First-principles data

## TlO [R-3m, #166]
HSE06+D3 results
calculated bandgap: 0.54 eV

## NaSbSe2 [P2/c, #13]
G0W0 with spin-orbit coupling results
calculated bandgap: 1.41 eV
experimental value: NaSbSe2 (Fm-3m): band gap = 1.3 eV (298 K, approximate)

## Rb4LiCuO4 [C2/m]
DFT-r2SCAN results
calculated bandgap: 1.29 eV

## Rb2Li2SnO4 [C2/m, #12]
DFT-HSE06 results
calculated bandgap: 4.32 eV

## LaPtIn [Pnma, #62]
DFT-PBE results
calculated bandgap: 0.00 eV
experimental value: LaPtIn (P-62m): band gap = 0 eV (a metal, no gap)

## Tb2SnS5 [Pbam]
DFT-HSE06 results
remark: 4f levels left out
calculated bandgap: 0.93 eV

## La3Mg [Fm-3m, #225]
DFT-PBE results
calculated bandgap: 0.00 eV

## rock-salt zirconium nitride [Fm-3m, #225]
r2SCAN+rVV10 results
calculated bandgap: 0.00 eV
experimental value: band gap = 0 eV (NaCl type, a metal, no gap)

## Rb2NaGaAs2 [Pmma, #51]
DFT-HSE06 results
calculated bandgap: 0.00 eV

## KTiCuAs2 [I-4m2]
DFT-HSE06 results
calculated bandgap: 1.00 eV

## MgHfF6 [R-3, #148]
DFT-HSE06 results
calculated bandgap: 9.86 eV

## potassium astatide [Pm-3m, #221]
r2SCAN+rVV10 results
calculated bandgap: 2.90 eV